Simulation summary

compound; space group; system; experiment; theory; remark; V/N [Å³/atom]
tetragonal PbCd₄S₄Se; I4̄m2; biaxially strained by -1.5% in the (100) plane; -; LDA; -; 26.1
PtPdSi2; Pmc21; -; -; GGA-PBE; -; 15.3
Ga2AlAs3; Imm2; +1% biaxial strain in the (001) plane; -; PET-OMAD-S+D3(BJ) (machine-learned potential); -; 22.3
PdTe2; P-3m1; -1% biaxial strain in the (0001) plane; unstrained PdTe2 (P-3m1): volume = 23.90 Å³/atom (113 K, diffraction); GGA-PBEsol; -; 23.7
15R-zinc(II) sulfide; -; -; volume = 19.85 Å³/atom (15-layer polytype, diffraction); GGA-PBE; -; 20.2
TiPtNi2Si4; Pm; +0.8% biaxial strain in the (001) plane; -; GGA-PBE; -; 14.1
trigonal SiSn; P3m1; -; -; r²SCAN; -; 27.2
Al (aluminium); -; -; volume = 16.41 Å³/atom (diffraction); GGA-PBE; -; 16.4
ilmenite sodium metaantimonate; R3̄; biaxially strained by -0.5% in the (0001) plane; unstrained NaSbO3 (R-3): volume = 12.92 Å³/atom (diffraction); PET-OMat-S (machine-learned potential); -; 13.5
orthorhombic Hf₂N₂S; Immm; -; -; SevenNet-l3i5 (machine-learned potential); -; 16.7
orthorhombic Y₃MnB₇; Cmcm; -; -; GGA-PBEsol; -; 11.2
ZrTa3Nb4N8; P3m1; -; -; PET-OMAD-S (machine-learned potential); -; 10.6
cubic GeSi₇; P4̄3m; -; -; MACE-MPA-0 (machine-learned potential); -; 20.8
zinc-blende barium sulphide; -; -; BaS (Fm-3m): volume = 32.58 Å³/atom (diffraction); PET-MAD-S 1.6+D3(BJ) (machine-learned potential); -; 42.5
monoclinic SnSiO₄; P2₁; uniaxial strain ∥ [001]: -1.5%; -; GGA-PBE; -; 18.3
tetragonal FeCo₇; P4/mmm; uniaxial strain ∥ [100]: -1%; -; GGA-PBEsol; -; 10.5
cubic Ru₂FeSn; Fm3̄m; -; volume = 14.91 Å³/atom (diffraction); PET-OMat-S (machine-learned potential); -; 15.1
orthorhombic In₂TeS; Ima2; uniaxial strain ∥ [100]: -1%; -; MACE-MPA-0 (machine-learned potential); doubtful: it relaxed to a cell whose proportions differ from the given one's by over 8%; 32.0
monoclinic InGaAlP₃; Cm; external pressure of 4 GPa; -; GFN1-xTB (tight binding); -; 22.0
ideal beta-cristobalite germanium oxide; -; -; GeO2 (P42/mnm): volume = 9.23 Å³/atom (diffraction); GGA-PBE; -; 21.3
cubic V₂HfSi; Fm3̄m; uniaxial strain ∥ [001]: +2%; -; MACE-MPA-0 (machine-learned potential); -; 14.9
trigonal Ag₂MnN₂; P3̄m1; -; -; AM05; -; 11.5
hexagonal ZrN (zirconium mononitride); P6₃/mmc; biaxially strained by -3% in the (0001) plane; unstrained ZrN (Fm-3m): volume = 11.99 Å³/atom (diffraction); LDA; -; 11.1
monoclinic Sr₄RhSbO₈; C2/m; uniaxial strain ∥ [010]: +0.75%; -; PET-MAD-S 1.6 (machine-learned potential); -; 14.4